Computed values

Within DFT (PBEsol), BaMgO₂ (space group P3₁21, No. 152) is found to have a V/N of 16.7 Å³ per atom.
lanthanum orthotantalate (space group I4₁/a, No. 88) was studied in HSE06 hybrid DFT (remark: without LO-TO splitting), where its highest phonon wavenumber at q = 0 (without LO–TO splitting) equals 841 cm⁻¹. Experimentally, LaTaO4 (P21/c) has a highest zone-centre phonon of 832 cm⁻¹ (polycrystal, 97.5% dense, infrared reflectivity fit).